Computed values

Task: estimate the r²SCAN result for BaAg2Sb2 in Cmme.
Answer: lattice parameter a 6.838 Å, unit-cell parameter b 6.849 Å and length of lattice vector c 11.67 Å

Task: estimate the GGA-PBEsol result for Pb substituting for Al in Ce3AlC in R-3m (1 in 7).
Answer: lattice parameter a 6.884 Å, length of lattice vector c 8.428 Å, average bond length at the dopant site (12 nearest neighbors) 3.484 Å and relative change in mean atomic volume 0.661 %

Q: What does r²SCAN+D3(BJ) give for a substitutional Au impurity at the Bi site (Au_{Bi}) (3-fold site) in laitakarite (Bi4Se3) in R-3m (1 in 16)?
A: The lattice parameter a is 4.205 Å, the length of lattice vector c is 42.10 Å, the average bond length at the dopant site (3 nearest neighbors) is 2.791 Å and the relative change in mean atomic volume is 0.325 %.

Task: estimate the r²SCAN result for a substitutional Mg impurity at the Li site (Mg_{Li}) in Rb2LiCdF6 in Fm-3m (1 in 4).
Answer: lattice parameter a 8.416 Å, average bond length at the dopant site (6 nearest neighbors) 1.984 Å and relative change in mean atomic volume 0.741 %

Task: estimate the r²SCAN result for a substitutional Pt impurity at the Sn site (Pt_{Sn}) in rutile tin dioxide (1 in 8).
Answer: lattice parameter a 4.739 Å, length of lattice vector c 3.208 Å, average bond length at the dopant site (6 nearest neighbors) 2.029 Å and relative change in mean atomic volume -1.148 %

Q: What does r²SCAN give for a substitutional Ge impurity at the S site (Ge_{S}) in CuCNS in P6_3mc (1 in 8)?
A: The lattice parameter a is 3.790 Å, the length of lattice vector c is 11.00 Å, the mean nearest-neighbor distance d_NN of the dopant site is 1.941 Å and the relative change in mean atomic volume is 0.880 %.

Task: estimate the r²SCAN result for RhCuAl2 in Fm-3m.
Answer: lattice parameter a 5.948 Å

Q: What does r²SCAN give for a substitutional Mg impurity at the Ir site (Mg_{Ir}) in A15 Ti3Ir in Pm-3n (1 in 8)?
A: The lattice parameter a is 5.027 Å, the average bond length at the dopant site (12 nearest neighbors) is 2.918 Å and the relative change in mean atomic volume is 1.894 %.

Q: What does HSE give for a substitutional vanadium impurity at the Si site in scheelite-type zirconium silicate (1 in 4)?
A: The lattice parameter a is 4.777 Å, the length of lattice vector c is 10.48 Å, the average bond length at the dopant site (4 nearest neighbors) is 1.787 Å and the relative change in mean atomic volume is 2.035 %.

Q: What does r²SCAN give for Ag5In in R3m?
A: The lattice parameter a is 3.001 Å and the length of lattice vector c is 42.30 Å.

Q: What does r²SCAN give for a substitutional Ge impurity at the Si site (Ge_{Si}) (site 2 of 3) in VNi2Si3 in R3m (1 in 12)?
A: The lattice parameter a is 3.781 Å, the length of lattice vector c is 19.37 Å, the average bond length at the dopant site (4 nearest neighbors) is 2.373 Å and the relative change in mean atomic volume is 1.064 %.

Q: What does HSE06+D3 give for ScSb3Se3Te3 in Cm?
A: The lattice parameter a is 7.084 Å, the unit-cell parameter b is 4.093 Å and the length of lattice vector c is 20.03 Å.

Q: What does r²SCAN give for dihafnium sulfide in P6_3/mmc?
A: The lattice parameter a is 3.382 Å and the length of lattice vector c is 11.74 Å.
In the lab, it shows a = 3.37, c = 11.79 Å (X-ray diffraction).

Task: estimate the r²SCAN result for Ca5Ga2Al in Fmmm.
Answer: lattice parameter a 11.34 Å, unit-cell parameter b 11.34 Å and length of lattice vector c 14.88 Å

Task: estimate the GGA-PBEsol result for a substitutional Ti impurity at the Cr site (Ti_{Cr}) in CrIr3 in Pm-3m (1 in 8).
Answer: lattice parameter a 3.784 Å, average bond length at the dopant site (12 nearest neighbors) 2.700 Å and relative change in mean atomic volume 0.564 %

Q: What does r²SCAN give for a substitutional Li impurity at the Mg site (Li_{Mg}) in BaMg2Si2 in I4/mmm (1 in 10)?
A: The lattice parameter a is 4.646 Å, the length of lattice vector c is 11.01 Å, the average bond length at the dopant site (4 nearest neighbors) is 2.802 Å and the relative change in mean atomic volume is -0.324 %.

Task: estimate the r²SCAN+rVV10 result for Mo2SSe2Te in R3m.
Answer: lattice parameter a 3.329 Å and length of lattice vector c 39.39 Å

Q: What does r²SCAN give for a substitutional Al impurity at the Fe site (Al_{Fe}) (12-fold site) in Fe2Ge in P-62m (1 in 18) (remark: doubtful: the cells may differ in a second way, such as a distortion that only some of them made, so their differences needn't come from the stated change)?
A: The lattice parameter a is 6.626 Å, the length of lattice vector c is 2.962 Å, the average bond length at the dopant site (12 nearest neighbors) is 2.642 Å and the relative change in mean atomic volume is 0.875 %.

Task: estimate the GGA-PBEsol result for Zn substituting for Fe (site 3 of 4) in Fe7Co5Pd2 in P4/mmm (7.14% Zn).
Answer: lattice parameter a 2.747 Å, length of lattice vector c 21.67 Å, average bond length at the dopant site (13 nearest neighbors) 2.643 Å and relative change in mean atomic volume 0.282 %

Task: estimate the HSE06+D3 result for Te substituting for S (site 1 of 4) in SbS2 in C2/m (12.5% Te).
Answer: lattice parameter a 15.27 Å, unit-cell parameter b 3.957 Å, length of lattice vector c 12.07 Å, average bond length at the dopant site (3 nearest neighbors) 2.914 Å and relative change in mean atomic volume 6.097 %

Task: estimate the r²SCAN result for a substitutional S impurity at the O site (S_{O}) (4-fold site) in Mg2BiAsO6 in Cmcm (1 in 24).
Answer: lattice parameter a 8.008 Å, unit-cell parameter b 12.32 Å, length of lattice vector c 5.493 Å, average bond length at the dopant site (4 nearest neighbors) 2.483 Å and relative change in mean atomic volume 3.436 %

Task: estimate the r²SCAN result for Ta2WMo8 in C2/m.
Answer: lattice parameter a 16.23 Å, unit-cell parameter b 3.169 Å, length of lattice vector c 7.119 Å, density ρ 12.36 g cm⁻³, mean nearest-neighbour distance 2.720 Å and conventional unit-cell parameter β 105.4 deg

Task: estimate the r²SCAN result for a substitutional Cu impurity at the W site (Cu_{W}) in beta-tungsten diphosphide (1 in 12).
Answer: lattice parameter a 3.166 Å, unit-cell parameter b 11.25 Å, length of lattice vector c 5.001 Å, average bond length at the dopant site (7 nearest neighbors) 2.538 Å and relative change in mean atomic volume 0.351 %

Task: estimate the r²SCAN result for BaPdGa in P2_13.
Answer: lattice parameter a 6.892 Å, density ρ 6.359 g cm⁻³, mean nearest-neighbour distance 2.687 Å and shortest interatomic distance 2.481 Å